Calculated properties

RuPdCuGa (Pmmm) by DFT (PBEsol) => V/N 13.2 Å³/atom
In2S3 (C2/m), +1% biaxial strain in the (001) plane by CAM-B3LYP+SOC => theoretical Eg 4.33 eV [experiment: unstrained In2S3 (β, I41/amd): band gap = 2.0 eV]
ordered ScTe0.5S0.5 (P6_3/mmc) by MACE-MPA-0 (machine-learned potential) => formation energy -1.57 eV atom⁻¹
rock-salt BaTe (Fm-3m) by DFT (PBEsol) => V/N 42.0 Å³/atom [experiment: volume = 42.62 Å³/atom (diffraction)]
Au2Nb (P6/mmm), at 4 GPa by DFT (PBEsol) => frequency of the lowest Γ-point optical mode (negative values denote imaginary frequencies) 58.43 cm^-1
TaScN2O (Pmc2_1) by r²SCAN+D3(BJ)-ATM => one-third of the trace of the high-frequency dielectric tensor 7.888, polarization-averaged long-wavelength refractive index 2.808
AgRhS2 (R3m) by SOGGA (remark: without LO-TO splitting) => highest phonon wavenumber at q = 0 (without LO–TO splitting) 393 cm^-1
Ga4P2AsSb (P3m1), -2% uniaxial strain along [1-100] by r2SCAN meta-GGA => avg. transverse strain εT 0.449 %
SnCdS2 (Amm2) by r²SCAN+rVV10 => electronic density of states near the Fermi level (within about 0.2 eV) 0.151 states/eV per atom, average Fermi velocity 3.787 10⁵ m/s
IrPtLaGe2 (I-4m2) by SevenNet-0 (machine-learned potential) => V/N 19.4 Å³/atom
GaZnIrSr (R3m) by HSE06 hybrid DFT (remark: doubtful: it includes the strain energy of another functional's geometry) => formation energy -0.41 eV atom⁻¹
PbPdYLi (F-43m) by PBEsol on HSE06 bands + spin-orbit coupling => one-third of the trace of the electron mobility tensor at 300 K 85.52 cm² V⁻¹ s⁻¹, Tr(μh)/3 at T = 300 K 455.5 cm² V⁻¹ s⁻¹